## SnS2, sheet, two layers, parallel, S over a deeper S
PBE+D3(BJ) results
ionisation energy: 6.74 eV

## triclinic NiPtPd2Si4 (P-1), 2 + 2 superlattice
PBE results
mass density: 8.306 g cm⁻³
⟨dNN⟩: 2.392 angstrom
a: 5.553 angstrom
b lattice parameter: 6.000 angstrom
lattice constant c: 6.948 angstrom
mean interatomic distance between platinum and its 10 nearest neighbouring atoms: 2.653 angstrom

## PtAu4 (R-3m)
PBEsol results
volume per atom: 16.5 A^3/atom

## chalcopyrite AgAlSe2
PBE results
volume per atom: 25.3 A^3/atom
lab value: volume = 23.83 Å³/atom (diffraction)

## tetragonal Fe2Pt4CuNi (P4/mmm), 1 + 1 superlattice
r2SCAN results
remark: not the ground state; doubtful: it includes the strain energy of another functional's geometry
E_f: -0.28 eV atom⁻¹

## TiZrSi (Cmcm)
PET-OMAD-S (machine-learned potential) results
E_f: -0.75 eV atom⁻¹

## rhombohedral CuNbO3 (R-3c)
LDA results
volume per atom: 10.7 A^3/atom
lab value: CuNbO3 (C2/m): volume = 13.54 Å³/atom (diffraction)

## tetragonal SrO2 (I4/mmm)
PBE results
electron band mass: 1.04 m_e

## monoclinic Ga3AlP2SbAs (Cm), 3 + 3 superlattice
r2SCAN results
volume per atom: 22.9 A^3/atom

## tetragonal BaSrTi2O6 (P4/mmm), 1 + 1 superlattice
PBEsol results
remark: doubtful
hole effective mass mh* harmonically averaged over directions: 1.111 m_e

## tetragonal NiWNb2Mo4 (P4/mmm), 1 + 1 superlattice
PBE results
E_f: 0.07 eV atom⁻¹

## cubic perovskite LaTiO3
revTPSS results
DOS within ~0.4 eV of EF: 0.409 states/eV per atom

## C, sheet, two layers, parallel, C over C
SCAN results
calculated band gap: 0.00 eV

## tetragonal NiPd (P4/nmm), 2 + 2 superlattice
revPBE results
DOS within ~0.4 eV of EF: 1.365 states/eV per atom
spin polarization P close to the Fermi level: -56.31 %
highest spin moment of any atom: 0.768 μ_B

## hexagonal WMoSe4 (P-6m2)
PBE+D3(BJ) results
E_f: -0.62 eV atom⁻¹

## trigonal YAl2SiGe (P3m1), 1 + 1 superlattice
PBE results
DOS within ~0.4 eV of EF: 0.303 states/eV per atom